| formula | space group | experiment | functional | result |
|---|---|---|---|---|
| Ag2In2GeSe6 | No. 9 | a = 12.692, b = 7.492, c = 12.644 Å (on the paper's own axes) | rev-vdW-DF2 | lattice parameter along the a axis 12.816 Å; lattice constant b 7.566 Å; lattice parameter c 12.753 Å; lattice angle β 109.94 deg |
| Mo5Ge3 | No. 193 | - | revTPSS | lattice parameter along the a axis 7.381 Å; lattice parameter c 5.092 Å |
| orthorhombic ZnGeN2 | No. 33 | a = 6.44, b = 5.467, c = 5.191 Å (ordered orthorhombic, wurtzite-derived, Pna21 setting, x-ray diffraction, on the paper's own axes) | r2SCAN+rVV10 | lattice parameter along the a axis 5.433 Å; lattice constant b 6.410 Å; lattice parameter c 5.176 Å |
| Ba5In4Te4S7 | Imm2 | a = 4.376, b = 39.11, c = 7.345 Å (293 K, diffraction, on the paper's own axes) | rVV10 | lattice parameter along the a axis 4.431 Å; lattice constant b 39.498 Å; lattice parameter c 7.433 Å |